First-principles data

With GGA-PBEsol, we obtain for antifluorite Li2S (Fm-3m) a volume of 15.1 Å³ per atom. When it is measured, the volume is 15.62 Å³/atom (diffraction).
Calculations on ordered NbS0.5Se0.5Te (P3m1, no. 156) (under biaxial strain of +0.5% in the (0001) plane) with r²SCAN+rVV10 yield a volume of 24.5 Å³ per atom.
Calculations on RbCdCl2Br (P4/mmm, no. 123) with r²SCAN yield a volume of 30.0 Å³ per atom.
Calculations on C14H12F12I2N2 (P-1) (at 6 GPa) with rVV10 yield a volume of 9.3 Å³ per atom. When C14H12F12I2N2 (P-1) at ambient pressure is measured, the volume is 12.08 Å³/atom (90 K, diffraction).